Calculated properties

MS-PBEl run on wolframite-type MnMoO4 in P2/c finished: magnetic moment = 0.83 Bohr magnetons per atom
PBEsol run on Fe8Rh3Pt2Ni3 in Amm2 finished: magnetic moment = 1.54 Bohr magnetons per atom
r²SCAN run on Fe2Co7Pt3 in Cm, -3% biaxial strain in the (001) plane, other dimensions held finished: magnetic moment = 1.60 Bohr magnetons per atom
HSE06 run on Fe3Ni2 in #166 finished: magnetic moment = 2.18 Bohr magnetons per atom; vs observed: Fe0.6Ni0.4 (alloy, Fm-3m): saturation moment per atom 1.78 μB (magnetisation)
TASK run on Mn3O6Te in #148 finished: magnetic moment = 1.50 Bohr magnetons per atom
SOGGA run on Re3Fe2Co3 in Pm finished: magnetic moment = 0.00 Bohr magnetons per atom
v2-sregTM run on Co2HfIn2Ir2Zr in #115 finished: magnetic moment = 0.25 Bohr magnetons per atom
HSE06 run on CCd3Mn9N2 in #164 finished: magnetic moment = 2.25 Bohr magnetons per atom